Simulation summary

crystal, space group, case, observed, functional, remark, result
C54 TiSi₂, "Fddd, No. 70", -, -, WC, -, density of states within about 0.2 eV of the Fermi level 0.377 states/eV per atom
MoPt, -, "thin film exposing the (100) face, about 9 Å thick ({0001} on the underlying hexagonal axes), with Ni for the outermost Mo", -, GGA-PBEsol, -, density of states within about 0.2 eV of the Fermi level 1.178 states/eV per atom; largest spin moment on one atom 0.001 μB
HfSnSe₂Te₂, "Pm, No. 6", "two-dimensional structure, 1 layer", -, optB88-vdW, -, density of states within about 0.2 eV of the Fermi level 0.248 states/eV per atom
HfTaSe₂Te₂, "Pm, No. 6", "two-dimensional structure, 3 layers", -, PBE+D3(BJ), -, density of states within about 0.2 eV of the Fermi level 0.488 states/eV per atom
ZrMoN₂(11-20), "P-6m2, No. 187", 8.8 Å film, -, DFT-LDA, -, density of states within about 0.2 eV of the Fermi level 0.484 states/eV per atom
B4N2AsP, R3m, -, -, BLYP, -, density of states within about 0.2 eV of the Fermi level 0.035 states/eV per atom
MnCoPdNi, Pmm2, "(110) surface, 4.2 Å film", -, GGA-PBE, -, density of states within about 0.2 eV of the Fermi level 1.061 states/eV per atom; spin polarisation near the Fermi level -65.45 %; largest spin moment on one atom 3.919 μB
HfWN2, P-6m2, "(11-20) surface, 8.8 Å film", -, r²SCAN, -, density of states within about 0.2 eV of the Fermi level 0.460 states/eV per atom
211 MAX phase V₂AlC, -, -, -, DFT-LDA, -, density of states within about 0.2 eV of the Fermi level 0.578 states/eV per atom
FeCu4Al5, C2/m, "(010) surface, 6.0 Å film", -, GGA-PBEsol, -, density of states within about 0.2 eV of the Fermi level 0.535 states/eV per atom; spin polarisation near the Fermi level -22.46 %; largest spin moment on one atom 1.944 μB
SrZn₂Sb₂, "P-3m1, No. 164", -, -, AM05, doubtful, density of states within about 0.2 eV of the Fermi level 0.028 states/eV per atom
Cs2IrCl6, Fm-3m, "(111) surface, 11.7 Å film", -, GGA-PBEsol, -, density of states within about 0.2 eV of the Fermi level 0.768 states/eV per atom; spin polarisation near the Fermi level -85.75 %; largest spin moment on one atom 0.600 μB
AgRu(11-20), "P-6m2, No. 187", 5.4 Å film, -, GGA-PBE, -, density of states within about 0.2 eV of the Fermi level 1.187 states/eV per atom
Cu₄Al, "R-3m, No. 166", -, -, r²SCAN, -, density of states within about 0.2 eV of the Fermi level 0.283 states/eV per atom
W₂Ga₅, -, "thin film exposing the (100) face, about 14 Å thick, with Si for the outermost Ga", -, r2SCAN+rVV10, -, density of states within about 0.2 eV of the Fermi level 0.453 states/eV per atom
AgFeAs(001), "P4/nmm, No. 129", 6.0 Å film, -, r²SCAN, doubtful, density of states within about 0.2 eV of the Fermi level 0.486 states/eV per atom
MoAl₅(10-10), "P6₃22, No. 182", 4.2 Å film, -, GGA-PBEsol, -, density of states within about 0.2 eV of the Fermi level 0.734 states/eV per atom
Ba₂InBi(010), "Amm2, No. 38", 8.0 Å film, -, PW91, -, density of states within about 0.2 eV of the Fermi level 0.953 states/eV per atom
AuCuSn₈, "C222, No. 21", -, -, r²SCAN, doubtful, density of states within about 0.2 eV of the Fermi level 0.423 states/eV per atom
Co₂NiSi₆, "P-3m1, No. 164", -, -, GGA-PBEsol, -, density of states within about 0.2 eV of the Fermi level 0.218 states/eV per atom
Zr3RuW2Si3, -, "(010) film, about 12 Å thick ({10-10} on the underlying hexagonal axes), with Pt for the outermost Si", -, GGA-PBE, -, density of states within about 0.2 eV of the Fermi level 0.707 states/eV per atom
ZrTiSi₂(010), "P2₁/m, No. 11", 5.6 Å film, -, GGA-PBEsol, -, density of states within about 0.2 eV of the Fermi level 0.542 states/eV per atom
Fe2N, Pbcn, "(001) surface, 7.1 Å film", -, GGA-PBEsol, -, density of states within about 0.2 eV of the Fermi level 0.997 states/eV per atom; spin polarisation near the Fermi level -35.48 %; largest spin moment on one atom 2.447 μB
VOCl, Pmmn, -, "ordered moment 1.3 μB (for V, roughly, at 2 K, by neutron diffraction, on a powder)", rev-vdW-DF2, -, density of states within about 0.2 eV of the Fermi level 0.788 states/eV per atom; spin polarisation near the Fermi level 100 %; largest spin moment on one atom 1.869 μB